Simulation summary

* CuSn3O4, sheet, +6% uniaxial strain in its plane, at right angles to a shortest lattice vector: PBEsol+D3 magnetization M 0.00 μ_B/atom
* chromous oxide (space group P4_2/mmc, tetragonal), +1.6% biaxial strain in the (001) plane: SCAN magnetization M 0.00 μ_B/atom
* Ni2AuAg (space group Pmm2, orthorhombic): DFT (PBEsol) magnetization M 0.16 μ_B/atom
* HfNbTiO6 (space group P3m1): DFT (PBEsol) magnetization M 0.11 μ_B/atom
* CsMnI3 (space group P63/mmc), +1% biaxial strain in the (0001) plane: DFT (LDA) magnetization M 0.00 μ_B/atom
* BaLu2MnF10 (space group I4/mmm, tetragonal): DFT (r2SCAN) magnetization M 0.36 μ_B/atom
* NiPd (space group P4mm, tetragonal): DFT (LDA) magnetization M 0.47 μ_B/atom
* Mn3Fe3Ga2 (space group Amm2, orthorhombic): DFT (LDA) magnetization M 1.09 μ_B/atom
* NiCO3 (space group R-3c), spins alternating (10-10) planes: WC magnetization M 0.00 μ_B/atom
* Li5Cr4FeO10 (space group R-3m, rhombohedral): DFT (r2SCAN) magnetization M 0.85 μ_B/atom
* Ni2MnIn (space group P4_2/mmc, tetragonal): DFT (PBEsol) magnetization M 1.10 μ_B/atom [lab value: Ni2MnIn (L21, Fm-3m): saturation moment per atom = 1.11 μB (spontaneous magnetisation at 4.2 or 5 K)]
* Sr5V3Mn2O15 (space group P-3m1, trigonal): PBE+U magnetization M 0.36 μ_B/atom
* Ni2CN (space group P4/mmm, tetragonal), on the lattice of V2CN: DFT (LDA) magnetization M 0.00 μ_B/atom
* Sc2BiFeO6 (space group Cm, monoclinic), -2% biaxial strain in the (001) plane: DFT (PBEsol) magnetization M 0.50 μ_B/atom
* Mn2OSe (space group P-4m2, tetragonal), -2% biaxial strain in the (001) plane: DFT (PBEsol) magnetization M 0.00 μ_B/atom
* Fe3Ni2 (space group P4/mmm, tetragonal), -2% biaxial strain in the (001) plane: DFT (PBEsol) magnetization M 1.65 μ_B/atom [lab value: unstrained Fe0.6Ni0.4 (alloy, Fm-3m): saturation moment per atom = 1.673 μB (5 K, SQUID magnetometry)]